Computed values

With r2SCAN meta-GGA, we obtain for CdAsP in I212121 a cell volume per atom of 23.9 Å³/atom. With DFT (PBEsol), we obtain for a neutral Co-on-Ti antisite in Ti3Co3Ge2Si in P3 (27-atom cell) (remark: doubtful: the average over energy may be far from the value at the Fermi level itself, and can even change the other way) a density of states within about 0.4 eV of the Fermi energy of 0.794 states/eV per atom. With DFT (PBE), we obtain for ordered Ge0.2Si0.8 in C2/m an a-axis lattice constant of 6.772 Å, a b of 3.912 Å and a lattice parameter c of 16.11 Å. Calculations on a 2D sheet of ZrSnS4 in C2/m (2 layers) with PBE+D3(BJ) yield an IP of 6.52 eV. With PBE+D2, we obtain for a 2D sheet of SbVC2 in R3m (2 layers) (remark: doubtful) an EA of 5.45 eV. Calculations on fluorite-type PtAl2 in Fm-3m with LAK yield a density of states within about 0.4 eV of the Fermi energy of 0.372 states/eV per atom. Calculations on PtAlGa in F-43m with DFT (PBEsol) (remark: doubtful) yield a density of states within about 0.4 eV of the Fermi energy of 0.332 states/eV per atom. With DFT (PBE), we obtain for the EuGe2-type calcium disilicide (11-20) surface (7.7 Å film) a density of states within about 0.2 eV of the Fermi energy of 0.358 states/eV per atom. Calculations on the BaFe2PAs (1 0 0) surface in I4mm (7.8 Å film) with DFT (PBE) (remark: doubtful) yield a mean nearest-neighbour (NN) spacing of 2.430 Å, a film thickness measured between the outermost atomic centers of 6.145 Å and a separation of the closest pair of atoms of 2.134 Å. With DFT (PBEsol), we obtain for a (11-20)-oriented surface of FePd (iron palladium) in R-3m (9.5 Å film) (remark: doubtful: it includes the strain energy of another functional's geometry) a surface energy of 2.16 J/m2. Calculations on ZnSnN2 (zinc tin nitride) in R3m with DFT (PBE) yield a calculated E_gap (HOMO-LUMO) of 0.000 eV and a calculated widest gap in the density of states around E_F of 0.270 eV. With DFT (PBEsol), we obtain for substitutional carbon on the nitrogen site (CN) (site 4 of 5) in ordered Sc0.4In0.4Ga0.2N in Cm (1 in 15) a substitutional energy of 3.33 eV. With MACE-MPA-0 (machine-learned potential), we obtain for TlGaTe2 in I4/mcm a formation energy of -0.40 eV per atom. With HSE06@PBE, we obtain for a neutral Se vacancy (site 1 of 2) in gamma-GaSe in R3m (under -1.5% of biaxial strain in the (0001) plane, 28-atom cell) a calculated widest gap in the density of states around E_F of 1.214 eV and a calculated E_gap (HOMO-LUMO) of 1.214 eV. In the lab, undoped GaSe (R3m) shows a band gap of 2.0 eV. With DFT (PBEsol), we obtain for a neutral phosphorus interstitial (P(i)) in ordered Al0.75In0.25P in P-43m (32-atom cell) (remark: doubtful) a net μ_spin per cell of 0.015 μB and a max. atomic spin moment m_s of 0.001 μB. Calculations on a neutral aluminum-on-vanadium antisite defect (Al(V)) in ZrVAl6 in P4/mmm (32-atom cell, from the pure elements) with DFT (PBEsol) yield a formation energy E_f of 0.68 eV. Calculations on a neutral nitrogen vacancy (VN) (site 2 of 2) in BN (boron nitride) in P-6m2 (48-atom cell, N-rich) with rev-vdW-DF2 yield a formation energy E_f of 7.92 eV. Calculations on the rutile-type zirconia (0 0 1) surface (8.2 Å film) with DFT (PBE) yield an IP of 5.18 eV. With MACE-MPA-0 (machine-learned potential), we obtain for the Si3Ge2Sn (0 1 0) surface in Imm2 (6.0 Å film, hydrogen-capped) a surface energy γ relative to the bulk crystal and gas-phase H2 of 0.173 J/m2. With DFT-LDA, we obtain for the ordered Zr0.5Ti0.5Ge (11-20) surface in P-6m2 (5.9 Å film) a density of states within about 0.2 eV of the Fermi energy of 0.712 states/eV per atom. Calculations on a neutral bismuth-on-thallium antisite defect (BiTl) in TlBiSe2 (thallium bismuth selenide) in R-3m (28-atom cell) with DFT (PBE) (remark: doubtful) yield a net μ_spin per cell of 0.000 μB. With SevenNet-l3i5 (machine-learned potential), we obtain for a 2D sheet of TiSbSe2Te2 in Pm (1 layer) (remark: doubtful: it includes the strain energy of another functional's geometry) a formation energy of -0.52 eV per atom. With DFT (PBE), we obtain for a neutral carbon-on-silicon antisite defect (CSi) (next to 2 Ge and 2 Si) in Si2CGe in Pmm2 (32-atom cell) a mean outward relaxation of the nearest neighbours around the defect of -0.288 Å and a displacement d_max of the most displaced host atom of 0.295 Å. Calculations on In2AlP3 in P3m1 with DFT (PBE) yield a calculated widest gap in the density of states around E_F of 1.065 eV and a calculated E_gap (HOMO-LUMO) of 1.065 eV. Calculations on the ordered Sn0.75Si0.25 (11-20) surface in R3m (9.0 Å film, hydrogen-capped) with DFT (PBE) yield an EA of 3.85 eV. Calculations on C substituting for N (next to 1 Ge and 2 Si) in Ge3Si3N8 in P-6 (12.5% C) with DFT (PBEsol) yield a net μ_spin per cell of 1 μB and a max. atomic spin moment m_s of 0.376 μB. Calculations on the MnP-type platinum silicide (0 1 0) surface (5.4 Å film) with DFT-LDA yield a density of states within about 0.2 eV of the Fermi energy of 0.405 states/eV per atom. With DFT (PBEsol), we obtain for the MnTiAsSb (11-20) surface in P3m1 (3.7 Å film) a density of states within about 0.2 eV of the Fermi energy of 0.470 states/eV per atom, a spin polarization around the Fermi energy of -9.35 % and a max. atomic spin moment m_s of 3.762 μB. With PBE+D3(BJ), we obtain for a neutral zirconium vacancy (VZr) in HfZr2Se6 in P-3m1 (36-atom cell) a mean outward relaxation of the nearest neighbours around the defect of -0.069 Å and a displacement d_max of the most displaced host atom of 0.098 Å. With revPBE, we obtain for the Ta2Co (1 0 1) surface in I4/mcm (5.8 Å film) a calculated VBM–CBM gap of 0.00 eV. In the lab, bulk Ta2Co (C16, I4/mcm) shows a band gap of 0 eV (a metal, no gap). With r²SCAN+SOC, we obtain for a (0 0 1)-oriented surface of ThB12 (thorium dodecaboride) in Fm-3m (3.8 Å film) an electron work function of 4.98 eV. With vdW-DF-C09, we obtain for substitutional indium on the gallium site (InGa) in GaS (gallium(II) sulfide) in R-3m (1 in 14) (remark: doubtful: it includes the strain energy of another functional's geometry) a substitutional energy of 0.40 eV.